When monoclinic InGaO3 [C2/m] (+3% biaxial strain in the (010) plane) is calculated with DFT (PBEsol), the calculated smallest direct gap is 1.452 eV. When unstrained InGaO3 (β-Ga2O3 type, C2/m) is measured, the band gap is 3.3 eV (approximate).

We ran HSE06@PBE on hexagonal lithium iodide (+2.4% biaxial strain in the (0001) plane, other dimensions held) and found that its calculated smallest direct gap is 5.085 eV. Measurements on LiI (P63mc) find an optical gap of 6.12 eV (film, exciton spectrum).

When ordered Zr0.5Hf0.5Se2 [No. 115] is calculated with GW (G₀W₀@PBEsol), the calculated smallest direct gap is 0.763 eV.

We ran RPBE+U on CdZnSSe [No. 156] and found that its calculated smallest direct gap is 0.808 eV. Experimentally, Cd0.5Zn0.5S0.5Se0.5 (wurtzite, P63mc) has a band gap of 2.45 eV (film, 300 K, optical transmission).